First-principles data

[r2SCAN] KPd4P [P4/mmm]: cell volume per atom = 21 Å³/atom
[r2SCAN] barium hydroxide iodide (Ba(OH)I) [P213]: cell volume per atom = 25 Å³/atom
[r2SCAN] In7Ir2Ca [I4/mmm]: cell volume per atom = 23 Å³/atom
[r2SCAN] TaMg2N3 [C2/c]: cell volume per atom = 10 Å³/atom
[r2SCAN] Al2PtNi [Fm-3m]: cell volume per atom = 13 Å³/atom
[r2SCAN] potassium pentafluorotellurate (KTeF5) [Pbcm]: cell volume per atom = 17 Å³/atom; vs expt.: volume = 17.48 Å³/atom (diffraction)
[r2SCAN] BaZn2 [P6/mmm]: cell volume per atom = 28 Å³/atom
[r2SCAN] cesium tellurite (Cs2TeO3) [P-3m1]: cell volume per atom = 27 Å³/atom
[r2SCAN] Au3NbTe4 [P63/mmc]: cell volume per atom = 25 Å³/atom
[r2SCAN+rVV10] Ba6(Te2O6)(TeO3)2Br4 [C2/m]: cell volume per atom = 22 Å³/atom
[HSE06] ZnGeTeO6 [P312]: cell volume per atom = 11 Å³/atom
[PBE] IrCsS2 [P-3m1]: cell volume per atom = 23 Å³/atom
[r2SCAN+rVV10] Na2CuSb [Cmcm]: cell volume per atom = 24 Å³/atom
[r2SCAN+rVV10] In3AsTe3 [R3m]: cell volume per atom = 33 Å³/atom
[optB86b-vdW] GaY2I2 [P-3m1]: cell volume per atom = 32 Å³/atom
[r2SCAN] potassium hexafluorobismuthate (KBiF6) [R-3]: cell volume per atom = 15 Å³/atom; vs expt.: KBiF6 (P-4c2): volume = 17.33 Å³/atom (diffraction)
[r2SCAN] AlPbF5 [P21/m]: cell volume per atom = 13 Å³/atom
[r2SCAN] Li2BC [R3m]: cell volume per atom = 10 Å³/atom
[r2SCAN] BiYXe2F6 [Fm-3m]: cell volume per atom = 19 Å³/atom
[r2SCAN+rVV10] TlF-I [P4/nmm]: cell volume per atom = 21 Å³/atom; vs expt.: volume = 21.91 Å³/atom (diffraction)
[rev-vdW-DF2] BiSbF6 [Pmn21]: cell volume per atom = 15 Å³/atom
[r2SCAN] YBa3Sb2O9 [P-3m1]: cell volume per atom = 15 Å³/atom
[r2SCAN] Zn2LaAs2 [P-3m1]: cell volume per atom = 22 Å³/atom
[r2SCAN+rVV10] potassium hexachloroniobate(V) (KNbCl6) [R-3]: cell volume per atom = 28 Å³/atom
[r2SCAN] Hf2N2S [P63/mmc]: cell volume per atom = 14 Å³/atom
[r2SCAN+rVV10] LuLi3F6 [P312]: cell volume per atom = 11 Å³/atom
[r2SCAN+rVV10] BeAl2S4 [I-4]: cell volume per atom = 19 Å³/atom
[r2SCAN] Rh2PtSrO6 [Cmcm]: cell volume per atom = 14 Å³/atom
[r2SCAN] MoSc2C2N [P63/mmc]: cell volume per atom = 11 Å³/atom
[r2SCAN+rVV10] ordered Ga0.75Al0.25Sb [I-42m]: cell volume per atom = 29 Å³/atom
[r2SCAN+rVV10] ZnIr2Se4 [Fd-3m]: cell volume per atom = 20 Å³/atom
[r2SCAN] KLiCoH5 [Amm2]: cell volume per atom = 11 Å³/atom